GaScIn2N4 (I4/mmm), at 8 GPa
functional: HSE06
cell volume per atom: 11.1 Å^3/atom

Ni5Al3 (Cmmm), +3% biaxial strain in the (010) plane
functional: CHGNet 0.3.0 (machine-learned potential)
remark: doubtful: it relaxed to a cell whose proportions differ from the given one's by over 8%
cell volume per atom: 11.9 Å^3/atom

RbCdTlCl6 (P312)
functional: rev-vdW-DF2
cell volume per atom: 31.2 Å^3/atom

LiCoNiGe (F-43m)
functional: PBEsol
cell volume per atom: 10.7 Å^3/atom

YPt2Ge2 (I4/mmm)
functional: PBEsol
cell volume per atom: 18.2 Å^3/atom

BaCuSi (P-6m2)
functional: HSE06
cell volume per atom: 25.5 Å^3/atom

TiCuGe (P-62m)
functional: PET-MAD-S 1.6 (machine-learned potential)
cell volume per atom: 14.4 Å^3/atom

MgHg3SeTe3 (R3m), -0.8% biaxial strain in the (0001) plane
functional: r²SCAN+D3(BJ)-ATM
cell volume per atom: 32.8 Å^3/atom

Cu3As (Pm-3m)
functional: HSE06
cell volume per atom: 24.2 Å^3/atom
lab value: Cu3As (P-3c1): volume = 13.48 Å³/atom (diffraction)

BaSr2CaTe4 (P2/m)
functional: PBEsol
cell volume per atom: 36.4 Å^3/atom

Mo2Al3 (P4/m)
functional: MS-B86bl
cell volume per atom: 15.2 Å^3/atom

Sn3Si7 (I-4m2), -1.5% biaxial strain in the (001) plane
functional: GFN1-xTB (tight binding)
cell volume per atom: 24.6 Å^3/atom

HfSnPtSe6 (R3), at 3 GPa
functional: rVV10
cell volume per atom: 23.7 Å^3/atom

NiCu2 (P-3m1), +0.75% uniaxial strain along [11-20]
functional: OFR2
cell volume per atom: 11.0 Å^3/atom

Ga2AlPAs2 (I-4m2), -0.8% biaxial strain in the (001) plane
functional: PET-OMAD-S (machine-learned potential)
cell volume per atom: 21.7 Å^3/atom

GeZr2S3Se3 (P3m1)
functional: r²SCAN+rVV10
cell volume per atom: 23.1 Å^3/atom

InGaS2Se (Cmc2_1), -0.75% uniaxial strain along [010]
functional: LDA
cell volume per atom: 22.4 Å^3/atom

NbTa2Mo (F-43m)
functional: r²SCAN
cell volume per atom: 17.3 Å^3/atom

Cd5SnS4Se2 (P-3m1)
functional: PBEsol
cell volume per atom: 21.1 Å^3/atom

MgCuZnCdSe4 (I-4), at 2 GPa
functional: PBEsol
cell volume per atom: 23.2 Å^3/atom

wurtzite SiC, -0.5% uniaxial strain along [11-20]
functional: GFN1-xTB (tight binding)
cell volume per atom: 11.3 Å^3/atom
lab value: unstrained SiC (P63mc): volume = 10.34 Å³/atom (diffraction)

Lu4S4TeSe (C2/m)
functional: r²SCAN
cell volume per atom: 26.9 Å^3/atom

BeCuAgSnTe4 (I-4)
functional: optB86b-vdW
cell volume per atom: 28.6 Å^3/atom

TaNbN (P4/nmm)
functional: TPSS
cell volume per atom: 13.2 Å^3/atom

TiAl2Si (I-4m2)
functional: OFR2
cell volume per atom: 14.5 Å^3/atom

ZrAgAl (P-6m2)
functional: r²SCAN
cell volume per atom: 18.6 Å^3/atom

GdSnN (P4/nmm), at 1 GPa
functional: r²SCAN
cell volume per atom: 21.9 Å^3/atom

FeCr2S4 (C2/m)
functional: r²SCAN+rVV10
cell volume per atom: 13.4 Å^3/atom
lab value: FeCr2S4 (Fd-3m): volume = 17.83 Å³/atom (diffraction)

Ta3ZrW2 (P4/mmm), +2% uniaxial strain along [001]
functional: r²SCAN
cell volume per atom: 18.1 Å^3/atom

LiTlSSe (Cc)
functional: PET-OMat-S (machine-learned potential)
cell volume per atom: 26.2 Å^3/atom

Ca4MgAg (P4/mmm)
functional: PBEsol
cell volume per atom: 31.5 Å^3/atom

MgScZnNi (F-43m)
functional: r²SCAN
cell volume per atom: 16.0 Å^3/atom